TmAgGe₂S₄ in Pm, monoclinic by r²SCAN+rVV10 -> density 5.53 g/cm^3, E_compound − E_competing phases 61 meV/atom
SnSrO₃ in Imma, orthorhombic by r2SCAN meta-GGA -> atomic volume 13.3 Å^3/atom; vs experimental value: SnSrO3 (Pnma): volume = 13.07 Å³/atom (diffraction)
AcPdH3 in Pm-3m by GGA-PBEsol -> logarithmically averaged phonon energy ħω_log 19.3 meV, λep⟨(ħω)²⟩ 737 meV²
Ti₃O₅ in C2/m, monoclinic by r2SCAN meta-GGA -> calculated band gap 0.00 eV; vs experimental value: band gap = 0.14 eV
Pd₄ScH₂ in I4/m, tetragonal by r2SCAN meta-GGA -> magnetization M 0.00 μ_B/atom
CaZn7O8 in P3m1 by r2SCAN meta-GGA -> magnetization M 0.00 μ_B/atom
Hg₉Ag₂Sb₄I₈ in P4̄, tetragonal by r2SCAN meta-GGA -> calculated band gap 0.82 eV
CdInGaTe4 in I-4 by r²SCAN+rVV10 -> m*_DOS,e 0.14 m_e, minimum directional electron effective mass 0.14 m_e, maximum directional electron effective mass 0.17 m_e, splitting between the lowest and next conduction bands at the conduction band minimum 1.25 eV, valence-band DOS effective mass 1.29 m_e, mh* along the lightest direction 0.42 m_e
defect chalcopyrite HgGa2Se4 in I-4 by an optimally tuned hybrid (PBE-based) -> tuned amount of Fock exchange in the short range 28.5 %, spatial spread of the Wannier orbital on which the hybrid functional is tuned 2.67 Å²
HfHCl in R-3m by r²SCAN+rVV10 -> atomic volume 14.5 Å^3/atom
Ge₂As₂Se₃S₂ in P3̄m1, trigonal by vdW-DF-cx -> magnetization M 0.00 μ_B/atom
VCs₂OF₅ in I4mm, tetragonal, gap: HSE06 by the Bethe-Salpeter equation (on r²SCAN's bands) -> BSE binding energy of the lowest singlet exciton 3.819 eV, energy of the first bright exciton relative to the lowest singlet exciton 1615 meV, first bright exciton's total oscillator strength 0.40 per nm³, oscillator strength of the first bright exciton along its strongest polarization direction 0.6 per nm³, ΔEST 358.4 meV
BaI₂ in R3m, rhombohedral by at 0 K, r²SCAN+rVV10 -> largest clamped electro-optic coefficient 5.78 pm/V, largest n³r at constant strain 35.4 pm/V, clamped n³r/ε in the optimal direction (ε parallel to the applied field) 6.17 pm/V
V₂ZrH₃ in P4/nmm, tetragonal by r2SCAN meta-GGA -> density 5.73 g/cm^3, E_compound − E_competing phases 50 meV/atom, crystal binding energy relative to isolated atoms 4.03 eV per atom, DOS(EF) 0.38 per eV per atom
TiBa₂GeO₆ in Fm3̄m, cubic by r2SCAN meta-GGA -> atomic volume 12.3 Å^3/atom
ordered Mg₀.₅Zn₀.₅As₂ in F222, orthorhombic by r²SCAN+rVV10, averaged at 300 K -> average effective mass of holes 0.34 m_e
ZrScN in I4₁md, tetragonal by r2SCAN meta-GGA -> formation energy -1.37 eV per atom
NiLi₂H₅ in P4/mmm, tetragonal by GGA-PBEsol -> magnetization M 0.00 μ_B/atom
RaTeI in P2₁/c, monoclinic by r²SCAN+rVV10 -> density 6.33 g/cm^3, E_compound − E_competing phases -7 meV/atom, crystal binding energy relative to isolated atoms 3.60 eV per atom
CuBiCs₂Br₆ in Fm3̄m, cubic by r²SCAN+rVV10 -> atomic volume 32.9 Å^3/atom
NbSmO₄ in P2₁/c, monoclinic by r2SCAN meta-GGA -> formation energy -3.39 eV per atom
ThPo in P-6m2 by GGA-PBEsol -> density 11.38 g/cm^3, DOS(EF) 0.52 per eV per atom
beta-AgI by r2SCAN meta-GGA -> atomic volume 35.6 Å^3/atom; vs experimental value: volume = 34.03 Å³/atom (diffraction)
MoTaRbO₆ in P1, triclinic by r2SCAN meta-GGA -> static relative permittivity 82.8